| Formula | Space group | Case | Theory | Remark | Result | measured |
|---|---|---|---|---|---|---|
| tetragonal TiS2 (titanium sulfide) | P4_2/mnm, tetragonal | pressure: 2 GPa | GFN1-xTB (tight binding) | doubtful: it relaxed to a cell whose proportions differ from the given one's by over 8% | volume 18 Å³/atom | TiS2 (C2/m) at ambient pressure: volume = 39.12 Å³/atom (diffraction) |
| SrCa5P3At3 | Cm | at 1.5 GPa | DFT-HSE06 | - | calculated smallest direct gap 2.694 eV | - |
| CrAg3Te4 | P-43m | - | MS2 | - | density of states within about 0.2 eV of the Fermi level 0.578 states/eV per atom; spin polarisation near the Fermi level 21.41 %; largest spin moment on one atom 2.406 μB | - |
| triclinic BaAl2SiSe6 | P1, triclinic | - | PBEsol+D3 | - | hole mass (harmonic mean over directions) 1.037 m_e | - |
| changchengite (IrBiS) | - | - | B1WC | - | calculated smallest direct gap 1.905 eV | - |
| orthorhombic CrB4 (chromium boride) | Immm, orthorhombic | under uniaxial strain of +1.6% in the [100] direction, other dimensions fixed | revTPSS | - | density of states within about 0.2 eV of the Fermi level 0.126 states/eV per atom | - |
| trigonal ScGa4AlP6 (scandium gallium aluminum phosphide) | P3m1, trigonal | - | DFT-HSE06 | - | volume 21 Å³/atom | - |
| cubic SiN2 | Pa-3, cubic | - | DFT-PBEsol | without LO-TO splitting | top optical phonon 1023 cm-1 | - |